{"formula": "Cu4SnSiS6", "sg": "Cm", "xc": "PET-OMat-S (machine-learned potential)", "average volume per atom [Å³ per atom]": 19.1}
{"formula": "PbTe", "sg": "P63/mmc", "case": "-1% uniaxial strain along [0001]", "xc": "WC", "average volume per atom [Å³ per atom]": 33.7, "observed": "unstrained PbTe (Fm-3m): volume = 33.61 Å³/atom (298 K, diffraction)"}
{"formula": "YAgCd", "sg": "C2/m", "xc": "PBEsol", "average volume per atom [Å³ per atom]": 21.9}
{"formula": "tetragonal Bi2 Br1 Cl1 O8 Sb4", "sg": "I4/mmm, No. 139", "case": "using the In2Sb4O8BrCl cell parameters", "xc": "PBEsol", "harmonic average of the effective mass of holes over crystal directions [m_e]": 0.567, "shear modulus (VRH average) [GPa]": 52.41, "isotropic Young's modulus in the Voigt–Reuss–Hill (VRH) scheme [GPa]": 136.4, "elastic tensor component C11 [GPa]": 266.4, "elastic tensor component C12 [GPa]": 71.52}
{"formula": "orthorhombic Cu3 In1 S4 Sr1", "sg": "Ama2, No. 40", "xc": "PBEsol", "electron band mass [m_e]": 0.19}
{"formula": "ScSbSe3", "case": "sheet, +0.8% biaxial strain in its plane", "xc": "LAK", "remark": "doubtful", "ionization energy [eV]": 6.73}
{"formula": "KLiMnCl6", "sg": "P312", "xc": "PBEsol", "elastic tensor component C44 [GPa]": 7.30, "largest single-site spin moment (m_max) [μB]": 2.762, "isotropic Poisson ratio (VRH)": 0.305, "longitudinal wave speed c_L in a polycrystal [km s⁻¹]": 3.318, "v_t (polycrystal) [km s⁻¹]": 1.758, "elastic Debye temperature θ_D [K]": 198.5}
{"formula": "tetragonal Co1 Ni2 Sn1", "sg": "P4/mmm, No. 123", "case": "using the RhNi2Sn cell parameters", "xc": "r2SCAN", "net magnetization [μB per atom]": 0.49}